Task: estimate the mBEEF result for trigonal Sn4Pb2STe5 in P3m1, no. 156 (uniaxial strain ε = -3% along [11-20]).
Answer: volume 31.7 Å³/atom

Q: What does MACE-MPA-0 (machine-learned potential) give for rhombohedral Ga4B3Sb7 in R3, no. 146?
A: The volume is 24.3 Å³/atom.

Task: estimate the r²SCAN+D3(BJ) result for monoclinic NbPtS2Se2 in Pm, no. 6 (pressurized to 4 GPa).
Answer: density of states within about 0.2 eV of the Fermi level 0.433 states/eV per atom

Task: estimate the r²SCAN result for rhombohedral In2Ga5N7 in R3m, no. 160.
Answer: electron effective mass 0.11 m_e

Task: estimate the HSEsol result for hexagonal Cr2AlN in P6_3/mmc, no. 194.
Answer: density of states within about 0.2 eV of the Fermi level 0.321 states/eV per atom, spin polarisation near the Fermi level 11.08 % and largest spin moment on one atom 2.405 μB

Q: What does GGA-PBEsol give for monoclinic CuZnGaSe3 in Cc, no. 9 (remark: doubtful: the gap is so narrow that the bands may be inverted)?
A: The electron effective mass is 0.04 m_e.

Task: estimate the GGA-PBEsol result for Mn6SSe4Te in P3m1.
Answer: density of states within about 0.4 eV of the Fermi level 0.625 states/eV per atom, spin polarisation near the Fermi level -68.45 % and largest spin moment on one atom 4.339 μB

Task: estimate the r²SCAN+D4 result for trigonal ordered Mg0.2Hg0.8S in P3m1, no. 156 (P3m1 ordering, 10% unlike pairs) (remark: doubtful: it includes the strain energy of another functional's geometry).
Answer: formation energy -0.52 eV/atom

Task: estimate the GGA-PBEsol result for monoclinic NaP3O8 in C2/m, no. 12 (uniaxial strain ε = -2% along [001]).
Answer: volume 11.1 Å³/atom

Experiment gives Ba2ZnWO6 (Fm-3m) a volume of 13.37 Å³/atom (diffraction).
Q: What does r²SCAN give for cubic barium zinc tungstate in Fm-3m, no. 225?
A: The volume is 13.5 Å³/atom.

Task: estimate the B1WC result for tetragonal Ba4Hf3O10 in I4/mmm, no. 139.
Answer: calculated smallest direct gap 5.125 eV

Q: What does r²SCAN+D3(BJ) give for C5H3ClN2O2 in P1 (at 4 GPa)?
A: The electron effective mass is 1.60 m_e.

Q: What does r²SCAN give for Be3Hg2Zn3S8 in P3m1?
A: The hole mass (harmonic mean over directions) is 0.772 m_e.

Q: What does r²SCAN give for monoclinic Co8Pt3 in C2/m, no. 12?
A: The density of states within about 0.4 eV of the Fermi level is 0.845 states/eV per atom, the spin polarisation near the Fermi level is -71.09 % and the largest spin moment on one atom is 1.991 μB.

Task: estimate the DD-r²SCANH result for XeF4 in I4/m (+3% shear strain between [001] and [110]).
Answer: calculated band gap 7.93 eV

Q: What does r²SCAN+D3(BJ) give for 3R-gallium(II) selenide (uniaxial strain ε = +1.6% along [1-100])?
A: The energy relative to the unstrained cell is 1.830 meV/atom and the uniaxial stress, positive in tension is 1.529 GPa.

Task: estimate the GGA-PBEsol result for cubic WAg in Pm-3m, no. 221 (pressurized to 3 GPa).
Answer: calculated band gap 0.00 eV

Q: What does r²SCAN give for NiPdIn2 in Pmm2 (-0.5% biaxial strain in the (001) plane)?
A: The volume is 16.2 Å³/atom.

Q: What does DFT-LDA give for tetragonal Li2CaZrAs4 in P4mm, no. 99 (biaxially strained by +1.5% in the (110) plane, cell otherwise fixed)?
A: The density of states within about 0.2 eV of the Fermi level is 0.344 states/eV per atom.

Q: What does GGA-PBEsol give for orthorhombic Li12As2BiP in Imm2, no. 44 (ε = -3.6% along [010], all other strain components zero)?
A: The electron effective mass is 0.27 m_e.

Q: What does r²SCAN give for PbTi3O7 in P21/m?
A: The shortest distance from Ti to its first shell of neighbours is 1.771 Å and the longest distance from Ti to its first shell of neighbours is 2.288 Å.

Task: estimate the HSE result for Zr3Si4C7 in R3m.
Answer: calculated smallest direct gap 1.524 eV

Task: estimate the r²SCAN result for orthorhombic CuCd2GaTe4 in Pmn2_1, no. 31.
Answer: volume 31.2 Å³/atom

Q: What does GGA-PBEsol give for orthorhombic TiNbRh6In4 in Cmmm, no. 65?
A: The volume is 16.0 Å³/atom.